Simulation summary

[r2SCAN+U] orthorhombic MgCr2O4 [Cmcm, orthorhombic]: cell volume per atom = 9.4 A^3/atom; vs measured: MgCr2O4 (Fd-3m): volume = 10.33 Å³/atom (diffraction)
[r2SCAN meta-GGA] rhombohedral Cu3VTeS3 [R3m, rhombohedral]: cell volume per atom = 20.8 A^3/atom
[HSE06 hybrid DFT] Ga2HfSnO7 [P-1]: cell volume per atom = 11.6 A^3/atom
[HSE06 hybrid DFT] In2SnTa2O6 [C2/m]: cell volume per atom = 16.6 A^3/atom